Calculated properties

[GGA-PBEsol] FePtNi [#5], (001) surface plane, 10.6 Å thick layer: calculated band gap = 0.00 eV
[HISS] In4GaPSb4 [#8], (010) surface plane, 6.7 Å thick layer: calculated band gap = 0.87 eV
[r²SCAN] RhIrPt2 [#22]: calculated band gap = 0.00 eV
[GGA-PBEsol] Zr2Co2Cu [#127], (100) surface plane, 13.2 Å thick layer: calculated band gap = 0.00 eV
[HSE] Ta2Ti3NbMo10 [#38]: calculated band gap = 0.00 eV
[HSE12s] Sc3SeS2 [#71], (100) surface plane, 7.4 Å thick layer: calculated band gap = 0.00 eV
[HSEsol+SOC] Ba2Ag [#139], (101) surface plane, 11.7 Å thick layer: calculated band gap = 0.00 eV
[HSE] Zr4TiN5 [I4/m]: calculated band gap = 0.00 eV
[rev-vdW-DF2] HfGeTe [#129]: calculated band gap = 0.00 eV
[HSE] Ti4MoBi [C2/m]: calculated band gap = 0.00 eV
[HSE] CaIr2Sn2 [#129], (110) surface plane, 8.7 Å thick layer: calculated band gap = 0.00 eV
[HISS] IrCo2NiGa4 [R-3m], (11-20) surface, 10.3 Å film: calculated band gap = 0.00 eV
[HSE12s] Cd2HgTe3 [Cmc21], (010) surface, 11.9 Å film: calculated band gap = 1.69 eV
[HSE12] MgCdHg2Te4 [#160], (11-20) surface plane, 9.2 Å thick layer: calculated band gap = 2.05 eV
[GW (G₀W₀@r²SCAN)] Cd2Si2PAs3 [#5]: calculated band gap = 1.76 eV
[HSE] Ru2AgCu3 [#38]: calculated band gap = 0.00 eV
[HSE] Pb3STeSe [#12]: calculated band gap = 0.77 eV
[HSE] Y2C, (001)-cut slab, ~8 Å thick, outermost Y replaced by Sc: calculated band gap = 0.00 eV
[HSE] Hf3ZrC4 [#123], (110) surface plane, 4.6 Å thick layer: calculated band gap = 0.00 eV
[rMS-RPBEl] Zr3Ir2RhIn3 [#189]: calculated band gap = 0.00 eV
[r²SCAN+D3(BJ)] InGaSe3 [#12]: calculated band gap = 1.05 eV
[SCAN] MgO [#186], (11-20) surface plane, 4.9 Å thick layer: calculated band gap = 3.21 eV; vs lab value: bulk MgO (rock salt, Fm-3m): band gap 7.83 eV
[r²SCAN] Sc2ZrGa2 [#127], (101) surface plane, 12.3 Å thick layer: calculated band gap = 0.00 eV
[HSE] In5NAs3Sb [Cm]: calculated band gap = 0.00 eV
[HISS] Sc3Ru2Au [#123], (101) surface plane, 12.3 Å thick layer: calculated band gap = 0.00 eV
[GW (G₀W₀@HSE06)] La2TaNbO8 [#5]: calculated band gap = 5.95 eV
[SCAN+rVV10] Hf2TaIr [#123], (110) surface plane, 4.6 Å thick layer: calculated band gap = 0.00 eV
[r²SCAN] NbMo6 [#166], (0001) surface plane, 19.1 Å thick layer: calculated band gap = 0.00 eV
[r²SCAN+rVV10] SrCa2N2 [#164], (11-20) surface plane, 11.8 Å thick layer: calculated band gap = 0.92 eV
[HSE06+D3] Sc2Se3 [#166], 2D form, layer number N = 1: calculated band gap = 2.34 eV; vs lab value: bulk Sc2Se3 (Fddd): band gap 2.13 eV
[HSE] MgHfCuZn [#216], (110) surface plane, 6.7 Å thick layer: calculated band gap = 0.00 eV
[PBEsol+DMFT] marcasite-type RuN2, (100) surface plane, 4.1 Å thick layer: calculated band gap = 0.00 eV